Computed values

Ta2RuCo3 (R-3m)
functional: PET-OMat-S (machine-learned potential)
average volume per atom: 13.4 Å^3/atom

hexagonal Na3Ca3Sb2Bi (P-62m, hexagonal)
functional: HSE06 hybrid DFT
calculated Eg (direct): 1.161 eV
directionally averaged hole effective mass (harmonic mean): 0.282 m_0

orthorhombic Mn2FeSn3 (Cmmm, orthorhombic)
functional: r2SCAN meta-GGA
average DOS within approximately ±0.2 eV of the Fermi level: 0.587 states/eV per atom
spin polarisation of the electronic states near the Fermi level: -9.51 %
highest spin moment of any atom: 3.438 μB

BaSeP2O8 (C2/m)
functional: MACE-MPA-0 (machine-learned potential)
ΔEf: -2.16 eV atom⁻¹

monoclinic CoGeF4 (C2/c, monoclinic), P = 3 GPa
functional: HSE06 hybrid DFT
calculated bandgap energy: 4.54 eV

orthorhombic Mn2Fe4CoNi5 (Pmm2, orthorhombic), uniaxial [010] strain of +1%, laterally clamped
functional: DFT (PBEsol)
avg. NN distance rNN: 2.429 angstrom
shortest center-to-vertex distance in the Co coordination polyhedron: 2.396 angstrom
longest Co bond length in the first coordination shell: 2.490 angstrom

hexagonal YNi3B2 (P6/mmm, hexagonal), lattice fixed to that of YRh3B2
functional: v2-sregTM
magnetization M: 0.00 Bohr magnetons per atom

RePd6Au2 (C2/m), +0.5% biaxial strain in the (010) plane
functional: r2SCAN meta-GGA
average DOS within approximately ±0.2 eV of the Fermi level: 1.098 states/eV per atom
strain energy: 0.456 meV/atom
mean in-plane stress σ∥ (positive = tensile): 0.871 GPa

orthorhombic Zr2PdSi2 (Immm, orthorhombic)
functional: DFT (PBEsol)
ΔEf: -1.02 eV atom⁻¹

orthorhombic PbSnTe2 (Amm2, orthorhombic)
functional: DFT-LDA
remark: doubtful: it includes the strain energy of another functional's geometry
ΔEf: -0.25 eV atom⁻¹

trigonal LiCrS2 (P-3m1, trigonal)
functional: DFT (PBEsol)
remark: not the ground state
magnetization M: 0.75 Bohr magnetons per atom

rhombohedral Ba3Sc4O9 (R-3, rhombohedral), (0001) biaxial strain, ε = -3%
functional: DFT (PBEsol)
cell length a: 5.584 angstrom
cell parameter along the c axis: 24.05 angstrom
density ρ: 5.643 g/cm^3
avg. NN distance rNN: 2.158 angstrom
shortest center-to-vertex distance in the Sc coordination polyhedron: 2.031 angstrom
longest Sc bond length in the first coordination shell: 2.188 angstrom

monoclinic In4SiS4 (Cc, monoclinic), uniaxial [010] strain of +2%, laterally clamped
functional: DFT (PBEsol)
avg. NN distance rNN: 2.445 angstrom
shortest center-to-vertex distance in the In coordination polyhedron: 2.744 angstrom
longest In bond length in the first coordination shell: 3.652 angstrom

trigonal In4Al2N3As3 (P3m1, trigonal)
functional: DFT (PBEsol)
average volume per atom: 19.5 Å^3/atom

orthorhombic NiVO4 (Imma, orthorhombic), (001) biaxial strain, ε = -2.4%
functional: CHGNet 0.3.0 (machine-learned potential)
average volume per atom: 10.1 Å^3/atom

rhombohedral Li3CuCl6 (R3, rhombohedral)
functional: HSE06 hybrid DFT
electron effective mass: 2.04 m_0

Cd2Hg2ZnSe5 (I-4m2), +2% uniaxial strain along [001], other dimensions held
functional: PET-OMAD-S (machine-learned potential)
strain energy: 2.213 meV/atom
uniaxial tensile stress (negative in compression): 1.296 GPa

orthorhombic Ba2Pd3SiZn4 (C222, orthorhombic)
functional: OFR2
average DOS within approximately ±0.2 eV of the Fermi level: 0.363 states/eV per atom

trigonal AuMgBi (P3m1, trigonal)
functional: HSE06 hybrid DFT
average DOS within approximately ±0.2 eV of the Fermi level: 0.302 states/eV per atom
Fermi-surface average of vF: 10.96 10⁵ m/s

monoclinic PtCu (C2, monoclinic), (100) biaxial strain, ε = -2.4%
functional: r2SCAN meta-GGA
strain energy: 20.12 meV/atom
mean in-plane stress σ∥ (positive = tensile): -10.21 GPa

α-cristobalite silica
functional: r2SCAN meta-GGA
average volume per atom: 14.3 Å^3/atom
experimental value: volume = 14.11 Å³/atom (10 K, diffraction)

cubic Co3Si (Pm-3m, cubic), ↑↓↑↓ spin stacking of (111) planes
functional: MS1
average DOS within approximately ±0.4 eV of the Fermi level: 0.445 states/eV per atom
highest spin moment of any atom: 0.851 μB
E − E(FM start): -77.73 meV per Co atom

monoclinic C10H8Br2Fe (P21, monoclinic)
functional: rVV10
remark: without LO-TO splitting
maximum zone-center phonon frequency (no LO-TO splitting): 3164 cm^-1
experimental value: highest zone-centre phonon = 3110 cm⁻¹ (powder, 295 K, FTIR in KBr pellet)

triclinic C16H4F6P2S2 (P-1, triclinic)
functional: SevenNet-0+D3(BJ) (machine-learned potential)
average volume per atom: 12.0 Å^3/atom

cubic W3Ga (Pm-3n, cubic)
functional: DFT (PBEsol)
average volume per atom: 15.2 Å^3/atom

cubic LiLuPtGe (F-43m, cubic)
functional: r2SCAN meta-GGA
directionally averaged hole effective mass (harmonic mean): 0.192 m_0
isotropic shear modulus μ (Hill approximation): 45.38 GPa
Young's modulus E in the Hill approximation: 120.1 GPa
elastic constant C11: 149.1 GPa
elastic constant C12: 95.21 GPa

hexagonal YPt2Pb (P63/mmc, hexagonal)
functional: r2SCAN+rVV10
average DOS within approximately ±0.2 eV of the Fermi level: 0.478 states/eV per atom

LaTaO4 (Pbca)
functional: HSE06 hybrid DFT
remark: doubtful: it includes the strain energy of another functional's geometry
ΔEf: -3.39 eV atom⁻¹

rhombohedral RbFeF6 (R-3m, rhombohedral)
functional: LAK
magnetization M: 0.38 Bohr magnetons per atom

B11 TiAg, ε_[110] = +1.6%, uniaxial
functional: HSE06 hybrid DFT
remark: doubtful
Fermi-surface average of vF: 5.327 10⁵ m/s

C10H9NO2 (P21), at 4 GPa
functional: r2SCAN+D3(BJ)
calculated bandgap energy: 2.80 eV

tetragonal Hf4PtPd (P4/mmm, tetragonal), (001) biaxial strain, ε = +0.75%
functional: r2SCAN meta-GGA
cell length a: 3.308 angstrom
cell parameter along the c axis: 10.55 angstrom
density ρ: 14.60 g/cm^3
avg. NN distance rNN: 2.870 angstrom
shortest center-to-vertex distance in the Hf coordination polyhedron: 2.862 angstrom
longest Hf bond length in the first coordination shell: 3.628 angstrom